Formula & Space group & Theory & Result & experimental value \\
\hline
epsilon-ZrH2 & I4/mmm & phonons alone in r2SCAN, at 300 K & mean free path of electrons at 300 K in r2SCAN 13.8 nm & - \\
Na2SnOTe & Immm & optB86b-vdW & net moment 0.0 μB per atom & - \\
HfP2 & Pnma, #62 & r2SCAN & net moment 0.0 μB per atom & - \\
Ag2Nb4O11 & Cmm2 & HSE06 & volume 13 Å³ per atom & Ag2Nb4O11 (Cc): volume = 12.12 Å³/atom (diffraction) \\
BRu3Sn & Pm-3m, #221 & r2SCAN & volume 14 Å³ per atom & - \\
GeMgPt & Pnma, #62 & r2SCAN & share of sunlight that a flat surface absorbs 30 %; plasmonic quality −ε1/ε2 at 633 nm 1.07; reflectance at 633 nm 72 %; transmittance of daylight through a film 10 nm thick 38 %; contrast of the reflectance between polarisations at 633 nm 16 points & - \\
MoAl3B8 & R-3m & r2SCAN & depth of absorption at 30.4 nm by TDDFT 28.9 nm; depth of absorption at 58.4 nm by TDDFT 11.6 nm; reflectance at 30.4 nm by TDDFT 0.70 %; reflectance at 58.4 nm by TDDFT 32.8 % & - \\
Cl6KLaLi2 & P312, #149 & r2SCAN+rVV10 & net moment 0.0 μB per atom & - \\